Calculated properties

MoRu in P-6m2, (11-20) surface, film 8.2 angstroms in thickness / DFT (PBEsol) / density of states within about 0.2 eV of the Fermi level 1.021 states/eV per atom
TaTiO4 in Cmmm, (010) surface, film 6.8 angstroms in thickness / vdW-DF-C09 / work function 4.11 eV
SnPtSe4 in P2/m, sheet, 1L / rev-vdW-DF2 / ionization energy 5.64 eV
ZnWO4 in C2/c, sheet, thickness of 3 layers / rVV10 / calculated band gap 3.12 eV
Mg4Zn3O7 in C2/m, neutral V_O center (site 4 of 4), supercell of 56 atoms / DFT (r2SCAN) / mean outward shift of the defect site's first shell of neighbours -0.057 Å / largest shift of a host atom 0.438 Å
WPtPd in Imm2, neutral Pd_W center, 27-atom supercell, -1.2% in-plane biaxial strain, (001)-oriented in the ordered crystal's frame, pure-element reservoirs / BLYP (remark: doubtful: it includes the strain energy of another functional's geometry) / formation energy 0.54 eV
Zn2SO in Cm, (010) surface, film 10.4 angstroms in thickness / DFT (PBE) (remark: doubtful: it includes the strain energy of another functional's geometry) / surface energy 0.41 J/m2
Ba2ZrTaO6 in Fm-3m / DFT (PBEsol) (remark: doubtful) / density of states within about 0.4 eV of the Fermi level 0.176 states/eV per atom
Al4PN3 in P-43m, neutral Al interstitial, 32-atom cell / DFT (PBEsol) (remark: doubtful) / net spin moment of the cell 0.184 μB / largest spin moment on one atom 0.013 μB
Ta2O5 in Pmmn, (010) surface, 6.5 Å film / HSE06@PBE / ionization energy 6.82 eV
Cd3SSe2 in Cm, neutral V_Cd center (site 4 of 6), supercell of 36 atoms / vdW-DF (remark: doubtful: the moment doesn't fit the electron count, so bands are partly filled on this k-mesh) / net spin moment of the cell 1.007 μB / largest spin moment on one atom 0.209 μB
InGaAl2P4 in P3m1, Si_P center (next to 4 Al), 6.25% Si doping / PBE+D3(BJ) / calculated widest gap near the Fermi level 1.028 eV / calculated gap between filled and empty levels 0.000 eV
FeB4 in Pnnm, (010) surface, 13.2 Å film / DFT-LDA / work function 5.93 eV
InAl3N4 in P3m1, (11-20) surface, film 8.0 angstroms in thickness / DFT (PBE) / electron affinity 3.89 eV
HfO2 in P42/nmc, (100) surface, film 9.0 angstroms in thickness / DFT (r2SCAN) / ionization energy 5.29 eV
cubic ZnS, (110) surface, film 3.9 angstroms in thickness / MACE-MPA-0+D3(BJ) (machine-learned potential) / surface energy 0.58 J/m2
SnSiO4 in Cmmm, (010) surface, 13.0 Å film / DFT (r2SCAN) / electron affinity 5.31 eV
Ag in Cmcm / DFT (PBE) / calculated band gap 0.00 eV; vs lab value: Ag (Fm-3m): band gap 0 eV (a metal, no gap)
TaVRu2 in P4/mmm, (110) surface, film 6.2 angstroms in thickness / DFT (r2SCAN) / density of states within about 0.2 eV of the Fermi level 0.961 states/eV per atom
Hf4Se3Te5 in P3m1, P_Se center (site 3 of 3), 16.7% P doping / DFT-LDA / density of states within about 0.4 eV of the Fermi level 0.313 states/eV per atom
NaLi3Ge8N12 in Cm / PBEsol0 / calculated band gap 4.86 eV
VSe in P63/mmc, (11-20) surface, 3.6 Å film / PW91 (remark: not the ground state) / work function 4.47 eV
Fe3Ni2 in R-3m, (0001) surface, film 4.0 angstroms in thickness / vdW-DF2 / density of states within about 0.2 eV of the Fermi level 1.125 states/eV per atom / spin polarisation near the Fermi level -69.95 % / largest spin moment on one atom 2.726 μB
MgCd2Zn3O6 in R3 / DFT-LDA (remark: doubtful: it includes the strain energy of another functional's geometry) / energy of mixing from MgZnO2 and CdZnO2 in the P3m1 structure -2.911 meV/atom
C in R-3m, neutral V_C center (site 2 of 2), vs. pure elements, 36 atoms/cell / PET-OMat-S (machine-learned potential) (remark: doubtful: it includes the strain energy of another functional's geometry) / formation energy 7.44 eV
rhombohedral LaAlO3 in R-3c / DFT (PBE) / mean electronic relative permittivity 4.703; vs lab value: electronic permittivity 4.51 (perovskite, single crystal, FTIR reflectivity with factorized TO-LO fit)
VPBr in P63mc / PBE+D3(BJ) / net magnetic moment 0.15 μB/atom
chalcopyrite ZnGeAs2 in I-42d / PET-OMAD-S (machine-learned potential) / highest zone-centre vibration of the computed cell 266.1 cm⁻¹
K4ZnP2 in R-3m, neutral Zn vacancy, 28-atom cell / hybrid DFT (HSE06) / calculated widest gap near the Fermi level 0.965 eV / calculated gap between filled and empty levels 0.598 eV / net spin moment of the cell 0.012 μB / largest spin moment on one atom 0.000 μB
HfTaNbC3 in Imm2, (010) surface, film 9.0 angstroms in thickness / DFT (PBEsol) / mean distance to the nearest neighbour 2.162 Å / distance between the film's outermost nuclei 6.806 Å / shortest distance between two atoms 2.057 Å
GeSiO4 in Cmmm / PBEsol+D3(BJ) / calculated band gap 2.35 eV
wurtzite MgO in P63mc, neutral V_Mg center, supercell of 48 atoms / DFT (r2SCAN) / net spin moment of the cell 2 μB / largest spin moment on one atom 0.481 μB